First-principles data

| formula | symmetry | system | method | computed band gap [eV] | experimental value |
|---|---|---|---|---|---|
| SnPb<sub>2</sub>TeO<sub>4</sub>Br<sub>2</sub> | Amm2 | - | PBEsol | 1.18 | - |
| (11-20) ZnGa<sub>4</sub>As<sub>4</sub>S surface | R3m | 7.9-Å-thick slab | PBEsol | 1.10 | - |
| IrIn3 | Pnma | (100) surface, 3.7 Å film | HSE06 | 0.00 | bulk IrIn3 (P42/mnm): band gap = 0 eV (metallic, no gap) |
| Pt<sub>4</sub>Ni<sub>4</sub>Ga | I4/mmm | - | GAM | 0.00 | - |
| (001) LaPdGe<sub>2</sub> surface | Cmcm | 8.8-Å-thick slab | PBEsol | 0.00 | - |
| Zr<sub>3</sub>Ti<sub>3</sub>Sn<sub>2</sub>Pb | P-62m | - | HSE03+SOC | 0.00 | - |
| Na<sub>3</sub>HF<sub>2</sub> | P-3m1 | - | HSEsol | 4.65 | - |
| In<sub>2</sub>HfSe<sub>3</sub> | P2<sub>1</sub>/m | free-standing 2D crystal, number of layers: 1 | HISS+SOC | 1.17 | - |